Within DFT-PBEsol, Mn4CP in I422 is found to have a C13 of 245.4 GPa, a C33 of 364.4 GPa, a C44 of 108.5 GPa, a largest single-site spin moment (m_max) of 0.695 μB, a Voigt-Reuss-Hill Poisson ratio ν_VRH of 0.367 and a polycrystalline longitudinal sound velocity of 7.306 km s⁻¹.
Within optPBE-vdW, magnesium zinc selenide (MgZn2Se3) in I-4m2 is found to have a C13 of 42.37 GPa, a C33 of 69.59 GPa, a C44 of 29.55 GPa, a Voigt-Reuss-Hill Poisson ratio ν_VRH of 0.314, a polycrystalline longitudinal sound velocity of 4.303 km s⁻¹ and a shear sound speed (polycrystalline) of 2.239 km s⁻¹.
Within DFT-PBEsol, Ca3SSe2 in P-3m1 is found to have a C13 of 35.58 GPa, a C33 of 93.66 GPa, a C44 of 44.56 GPa, a Voigt-Reuss-Hill Poisson ratio ν_VRH of 0.226, a polycrystalline longitudinal sound velocity of 5.434 km s⁻¹ and a shear sound speed (polycrystalline) of 3.232 km s⁻¹.
BaCaZn intermetallic in I4mm was studied in DFT-PBEsol, where its C13 equals 12.64 GPa, its C33 equals 31.55 GPa, its C44 equals 13.70 GPa, its orientationally averaged unscreened plasma frequency equals 3.599 eV, its free-carrier plasma energy in the ab plane equals 3.679 eV and its Drude ħω_p (c-axis component) equals 3.434 eV.
lithium silver aluminum telluride (LiAgAl2Te4) in I-4 was studied in DFT (LDA), where its C13 equals 36.29 GPa, its C33 equals 54.44 GPa, its C44 equals 21.26 GPa, its Voigt-Reuss-Hill Poisson ratio ν_VRH equals 0.338, its polycrystalline longitudinal sound velocity equals 3.588 km s⁻¹ and its shear sound speed (polycrystalline) equals 1.777 km s⁻¹.
When Ru (P63/mmc) is measured, the C13 is 168 GPa, the C33 is 640.5 GPa, the C44 is 180.6 GPa (hcp), the Poisson's ratio is 0.25 (hcp), the longitudinal speed of sound is 6.75 km/s (single crystal) and the transverse speed of sound is 3668 m/s (polycrystal, 293 K). hcp Ru in P63/mmc was studied in DFT (LDA), where its C13 equals 213.4 GPa, its C33 equals 733.5 GPa, its C44 equals 211.7 GPa, its Voigt-Reuss-Hill Poisson ratio ν_VRH equals 0.253, its polycrystalline longitudinal sound velocity equals 7.205 km s⁻¹ and its shear sound speed (polycrystalline) equals 4.143 km s⁻¹.
Within DFT-PBEsol, Ca2Co3Pt intermetallic in R-3m is found to have a C13 of 74.14 GPa, a C33 of 177.4 GPa, a C44 of 47.47 GPa, a largest single-site spin moment (m_max) of 1.452 μB, a Voigt-Reuss-Hill Poisson ratio ν_VRH of 0.315 and a polycrystalline longitudinal sound velocity of 4.692 km s⁻¹.
Within DFT-HSE06, Ti2GaN in R-3m is found to have a C13 of 94.80 GPa, a C33 of 314.8 GPa, a C44 of 98.09 GPa, a Voigt-Reuss-Hill Poisson ratio ν_VRH of 0.234, a polycrystalline longitudinal sound velocity of 7.460 km s⁻¹ and a shear sound speed (polycrystalline) of 4.396 km s⁻¹.
Within DFT-PBEsol, In2Al3P5 in I-4m2 is found to have a C13 of 61.02 GPa, a C33 of 110.6 GPa, a C44 of 51.22 GPa, a Voigt-Reuss-Hill Poisson ratio ν_VRH of 0.286, a Vickers hardness (empirical model) of 5.942 GPa and a polycrystalline longitudinal sound velocity of 6.147 km s⁻¹.
Within rev-vdW-DF2, barium strontium sulfide (Ba2SrS3) in P-3m1 is found to have a C13 of 31.41 GPa, a C33 of 75.32 GPa, a C44 of 37.83 GPa, a Voigt-Reuss-Hill Poisson ratio ν_VRH of 0.237, a polycrystalline longitudinal sound velocity of 4.578 km s⁻¹ and a shear sound speed (polycrystalline) of 2.688 km s⁻¹.
V2Mn intermetallic in I4/mmm was studied in DFT-PBEsol, where its C13 equals 146.4 GPa, its C33 equals 409.1 GPa, its C44 equals 92.81 GPa, its Voigt-Reuss-Hill Poisson ratio ν_VRH equals 0.304, its polycrystalline longitudinal sound velocity equals 7.270 km s⁻¹ and its shear sound speed (polycrystalline) equals 3.856 km s⁻¹.
V2MoCu intermetallic in P4/mmm was studied in DFT-PBEsol, where its C13 equals 188.3 GPa, its C33 equals 283.8 GPa, its C44 equals 119.2 GPa, its Voigt-Reuss-Hill Poisson ratio ν_VRH equals 0.328, its polycrystalline longitudinal sound velocity equals 6.274 km s⁻¹ and its shear sound speed (polycrystalline) equals 3.175 km s⁻¹.
Within DFT-PBEsol, copper mercury oxide (Cu2HgO4) in I41/amd is found to have a C13 of 37.64 GPa, a C33 of 58.91 GPa, a C44 of 15.06 GPa, a Voigt-Reuss-Hill Poisson ratio ν_VRH of 0.380, a polycrystalline longitudinal sound velocity of 3.292 km s⁻¹ and a shear sound speed (polycrystalline) of 1.450 km s⁻¹.
calcium iridium hydride (Ca2IrH5) in I4mm was studied in SOGGA, where its C13 equals 27.89 GPa, its C33 equals 114.0 GPa, its C44 equals 37.60 GPa, its Voigt-Reuss-Hill Poisson ratio ν_VRH equals 0.212, its polycrystalline longitudinal sound velocity equals 4.630 km s⁻¹ and its shear sound speed (polycrystalline) equals 2.799 km s⁻¹.
Within DFT-PBEsol, MgMoIr2 in P4/mmm is found to have a C13 of 156.2 GPa, a C33 of 254.9 GPa, a C44 of 149.7 GPa, a Voigt-Reuss-Hill Poisson ratio ν_VRH of 0.257, a polycrystalline longitudinal sound velocity of 5.124 km s⁻¹ and a shear sound speed (polycrystalline) of 2.930 km s⁻¹.
Nb3FeRh2 in P4/mmm was studied in DFT-PBEsol, where its C13 equals 188.9 GPa, its C33 equals 375.3 GPa, its C44 equals 83.36 GPa, its largest single-site spin moment (m_max) equals 0.392 μB, its Voigt-Reuss-Hill Poisson ratio ν_VRH equals 0.364 and its polycrystalline longitudinal sound velocity equals 5.687 km s⁻¹.
Within DFT-PBEsol, Hf2WIn in P4/mmm is found to have a C13 of 110.3 GPa, a C33 of 162.5 GPa, a C44 of 85.32 GPa, a Voigt-Reuss-Hill Poisson ratio ν_VRH of 0.297, a polycrystalline longitudinal sound velocity of 4.041 km s⁻¹ and a shear sound speed (polycrystalline) of 2.172 km s⁻¹.
copper tin chloride (Cu2SnCl6) in R3 was studied in rVV10, where its C13 equals 9.18 GPa, its C33 equals 30.37 GPa, its C44 equals 4.95 GPa and its Voigt-Reuss-Hill Poisson ratio ν_VRH equals 0.322.
tantalum zinc gallium silicide (TaZnGaSi) in I-4m2 was studied in DFT-PBEsol, where its C13 equals 72.35 GPa, its C33 equals 259.9 GPa, its C44 equals 79.07 GPa, its orientationally averaged unscreened plasma frequency equals 4.316 eV, its free-carrier plasma energy in the ab plane equals 4.569 eV and its Drude ħω_p (c-axis component) equals 3.759 eV.
Ag2AlIn in R3m was studied in DFT-PBEsol, where its C13 equals 55.58 GPa, its C33 equals 110.2 GPa, its C44 equals 14.95 GPa, its orientationally averaged unscreened plasma frequency equals 7.769 eV, its free-carrier plasma energy in the ab plane equals 8.026 eV and its Drude ħω_p (c-axis component) equals 7.229 eV.
Within DFT-PBEsol, LaYSiSe in R3m is found to have a C13 of 51.92 GPa, a C33 of 107.1 GPa, a C44 of 58.32 GPa, an orientationally averaged unscreened plasma frequency of 1.988 eV, a free-carrier plasma energy in the ab plane of 2.158 eV and a Drude ħω_p (c-axis component) of 1.594 eV.
Zr4FeNi intermetallic in P4/mmm was studied in DFT-PBEsol, where its C13 equals 100.8 GPa, its C33 equals 170.9 GPa, its C44 equals 42.18 GPa, its largest single-site spin moment (m_max) equals 0.662 μB, its Voigt-Reuss-Hill Poisson ratio ν_VRH equals 0.352 and its polycrystalline longitudinal sound velocity equals 4.928 km s⁻¹.
Within DFT-PBEsol, ordered Rb0.5K0.5CaP in P4mm is found to have a C13 of 18.49 GPa, a C33 of 42.00 GPa, a C44 of 5.65 GPa, a Voigt-Reuss-Hill Poisson ratio ν_VRH of 0.307, a polycrystalline longitudinal sound velocity of 4.151 km s⁻¹ and a shear sound speed (polycrystalline) of 2.192 km s⁻¹.
Within DFT-PBEsol, V2CO in R3m is found to have a C13 of 175.5 GPa, a C33 of 543.9 GPa, a C44 of 70.61 GPa, an orientationally averaged unscreened plasma frequency of 4.877 eV, a free-carrier plasma energy in the ab plane of 5.233 eV and a Drude ħω_p (c-axis component) of 4.072 eV.